Calculated properties

ordered Ga0.5Al0.5P0.75As0.25 [Amm2], [001]–[010] shear strain: +1.8% | HSE06@PBE | calculated band gap 1.99 eV
BiGa2N3 [Cm] | PET-MAD-S 1.6 (machine-learned potential) | lowest q = 0 optical phonon frequency ν_opt (minus sign if imaginary) 75.07 cm^-1
W2NbCN2 [Pm] | PET-MAD-S 1.6 (machine-learned potential) (remark: without LO-TO splitting) | highest-frequency Γ mode without LO–TO splitting 715 cm^-1
Zr6CN5 [P2/m], +2.4% uniaxial strain along [100] | DFT (r2SCAN) | cell volume per atom 12.4 Å^3/atom
MnZnOTe [P3m1], -2% equibiaxial strain in (0001) | CHGNet 0.3.0 (machine-learned potential) (remark: doubtful: it relaxed to a cell whose proportions differ from the given one's by over 8%) | total energy per atom referenced to zero strain 4.312 meV per atom | half-trace of the in-plane stress tensor (compression negative) -1.532 GPa
HfSi3C4 [R3m] | RPBE | ΔEf -0.10 eV per atom
In6SbBi5 [Pmm2], -1% equibiaxial strain in (001) | DFT-PBE | cell volume per atom 30.7 Å^3/atom
ZrCrN2 [P-3m1] | PET-OMat-S (machine-learned potential) (remark: not the ground state) | lowest q = 0 optical phonon frequency ν_opt (minus sign if imaginary) 151.9 cm^-1
Sc3In3AlN7 [Cm], +1% equibiaxial strain in (001) | DFT (r2SCAN) | maximum first-shell Al–neighbour separation r_max 2.220 Å | (001) out-of-plane strain -0.514 %
Ca2TiSiO6 [P4/mmm] | DFT-PBEsol (remark: doubtful) | electron effective mass 0.53 m₀
Li6S2HCl [C2] | DFT-PBE | cell volume per atom 17.5 Å^3/atom
MnCl2 [C2/m], -3.6% biaxial strain in the (001) plane | rVV10 | cell volume per atom 21.7 Å^3/atom
ordered In0.25Ga0.75As0.5Sb0.5 [Cmm2], +2% equibiaxial strain in (001) | DFT-PBE | a-axis length 8.767 Å | lattice constant b 8.809 Å | lattice constant c 5.991 Å | crystal density 5.148 g cm⁻³ | ⟨dNN⟩ 2.615 Å | minimum distance from In to its nearest neighbors 2.695 Å
W2TiMoSe8 [Pmm2], +1% biaxial strain in the (010) plane | DFT-PBE | electronic DOS in a window of about ±0.4 eV centered on the Fermi energy 0.296 states/eV per atom
Zr4Co7Ge6 [Im-3m] | DFT-PBE | ΔEf -0.61 eV per atom
L10 FeNi [P4/mmm], +2% equibiaxial strain in (001) | DFT-PBEsol | net magnetic moment μ 1.62 μ_B/atom; vs measured: unstrained Fe0.5Ni0.5 (alloy, Fm-3m): saturation moment per atom = 1.69 μB (experimental value quoted from Swartzendruber et al.)